Simulation summary

Formula & Symmetry & System & Theory & Remark & Result & experimental value \\
\hline
rhombohedral KCu$_{3}$S$_{2}$ & R$\bar{3}$m & - & optB88-vdW & - & formation energy -0.46 eV/atom & - \\
trigonal Li$_{2}$ThBi$_{2}$ & P$\bar{3}$m1 & at 1 GPa & HSE06 & - & lattice constant a 4.597 Å; lattice constant c 7.516 Å; density 8.013 g/cm³; mean distance to the nearest neighbour 2.906 Å; shortest distance from Li to its first shell of neighbours 2.825 Å; longest distance from Li to its first shell of neighbours 3.269 Å & - \\
GeSiO3 & Pm-3m & - & QSGW & - & theoretical band gap 4.00 eV & - \\
AgGaO2 & P3m1 & - & PBEsol & - & lowest optical phonon at the zone centre (negative if imaginary) -42.97 cm⁻¹ & - \\
monoclinic LaIn$_{2}$BiTe$_{4}$ & P2/m & - & r²SCAN & - & formation energy -0.75 eV/atom & - \\
triclinic tetrathiafulvalene (C$_{6}$H$_{4}$S$_{4}$) & - & at 4 GPa & r2SCAN+D3(BJ) & without LO-TO splitting & highest zone-center phonon frequency 3270 cm-1 & - \\
YSe & Pm-3m & - & PBEsol & - & density of states within about 0.2 eV of the Fermi level 0.922 states/eV per atom; mean Fermi velocity 3.960 10⁵ m/s & - \\
tetragonal Sc$_{4}$CPb$_{2}$ & I4/mmm & - & r²SCAN & - & formation energy -0.81 eV/atom & - \\
rhombohedral gallium(II) sulfide & R$\bar{3}$m & +2% biaxial strain in the (10-10) plane & MN12-SX & - & theoretical band gap 2.59 eV & GaS (3-layer polytype, R-3m): band gap 2.55 eV (film, room-temperature photoluminescence) \\
tetragonal BaCaTe$_{2}$ & P4/mmm & on the lattice of BaSrTe2 & HSE06 & - & theoretical band gap 2.45 eV & - \\
tetragonal RhCo$_{4}$ & I4/m & - & PET-OMat-S (machine-learned potential) & - & bulk modulus 142 GPa & - \\
CH4N2Te & P21212 & at 0.5 GPa & M06-SX & - & theoretical band gap 3.06 eV & - \\
orthorhombic Na$_{3}$ClI$_{2}$ & Imm2 & - & PBEsol & - & theoretical smallest direct gap 3.569 eV & - \\
orthorhombic CoPtNi$_{2}$Si$_{5}$ & Imm2 & - & SevenNet-l3i5 (machine-learned potential) & doubtful: it relaxed to a cell whose proportions differ from the given one's by over 8% & volume 13.6 Å³/atom & - \\
monoclinic Sr$_{4}$CrFeO$_{6}$ & C2/m & +1.6% uniaxial strain along [001], other dimensions held & vdW-DF2 & doubtful & energy relative to the unstrained cell 3.732 meV/atom; uniaxial stress, positive in tension 1.131 GPa & - \\
rhombohedral AgNi$_{2}$IO$_{6}$ & R3 & - & r²SCAN & not the ground state & formation energy -0.63 eV/atom & - \\